First-principles data

PET-OMat-S (machine-learned potential) predicts that Fe<sub>8</sub>MnNi intermetallic (P3m1, No. 156) has a polycrystalline shear modulus in the Voigt-Reuss-Hill approximation of 121.9 GPa, a Hill Young's modulus E<sub>H</sub> of 294.5 GPa, a C<sub>11</sub> of 352.0 GPa, a C<sub>12</sub> of 93.42 GPa, a C<sub>13</sub> of 62.89 GPa and a C<sub>33</sub> of 367.8 GPa.

PBEsol gives Sc<sub>4</sub>Ag<sub>2</sub>CuAl intermetallic (R-3m, No. 166) (remark: without LO-TO splitting) a highest Γ-point phonon frequency of 283 1/cm.

N12 predicts that C<sub>16</sub>H<sub>10</sub>ZnN<sub>4</sub>O<sub>2</sub> (P-1, No. 2) (6 GPa) (remark: doubtful) has an electron effective mass m* of 5.00 m0.

BEEF-vdW gives V<sub>7</sub>Ni intermetallic (Im-3m, No. 229) a mean atomic volume of 13.1 A^3/atom.

PBEsol gives the lanthanum nickel phosphide La<sub>2</sub>Ni<sub>4</sub>P<sub>3</sub> (I-4m2, No. 119) (remark: without LO-TO splitting) a highest Γ-point phonon frequency of 395 1/cm.

HSE06 gives Li14Mn2O9 (P-3) (+2% biaxial strain in the (0001) plane) a theoretical band-gap energy of 3.81 eV.

AM05 gives the lanthanum yttrium scandium oxide La<sub>2</sub>YScO<sub>6</sub> (P-6m2, No. 187) (-3% uniaxial strain parallel to [0001]) a ΔE vs. the undeformed cell of 17.63 meV per atom and a uniaxial stress (tension positive) of -9.644 GPa.

r2SCAN predicts that N-Nb<sub>2</sub>O<sub>5</sub> (under biaxial strain of +1.5% in the (100) plane) has a mean atomic volume of 14.4 A^3/atom. Measurements on unstrained Nb2O5 (C2/c) find a volume of 11.91 Å³/atom (diffraction).

PBEsol gives Cs4RbAuO2S (P4/mmm) (remark: doubtful) an orientationally averaged effective hole mass (harmonic average) of 1.603 m0.

rVV10 gives NiTe2 (R-3m) a mean atomic volume of 26.4 A^3/atom. Experimentally, NiTe2 (P-3m1) has a volume of 22.94 Å³/atom (diffraction).

r2SCAN predicts that Ruddlesden-Popper Ca<sub>3</sub>Ti<sub>2</sub>O<sub>7</sub> (ε<sub>biax</sub> = +1.5% in the (001) plane, all other strains zero) has a ΔE vs. the undeformed cell of 5.798 meV per atom and a mean biaxial stress (tension positive) of 5.382 GPa.

PBEsol gives the rubidium thallium tantalum selenide RbTl<sub>2</sub>TaSe<sub>4</sub> (I-42m, No. 121) a B<sub>0</sub> of 20 GPa.

r2SCAN gives WFeCo<sub>4</sub>Al<sub>2</sub> intermetallic (R-3m, No. 166) a spin polarization near E<sub>F</sub> of 98.54 % and a highest spin magnetic moment among all atomic sites of 3.051 Bohr magnetons.

PBEsol predicts that Ti<sub>2</sub>CrMo intermetallic (P4/mmm, No. 123) has a magnetic moment per atom of 0.47 μB per atom.

PBEsol+DMFT predicts that WIrCo<sub>2</sub> intermetallic (Cmcm, No. 63) (under biaxial strain of +0.8% in the (010) plane) has a largest screened d-shell local moment in the paramagnetic phase of 0.263 Bohr magnetons, a largest instantaneous d-shell magnetic moment of 1.471 Bohr magnetons and a quasiparticle mass renormalization of 1.442.

AM05 gives the yttrium cobalt ruthenium germanide YCoRuGe<sub>2</sub> (I-4m2, No. 119) a DOS near E<sub>F</sub> (about ±0.2 eV) of 0.437 states/eV per atom.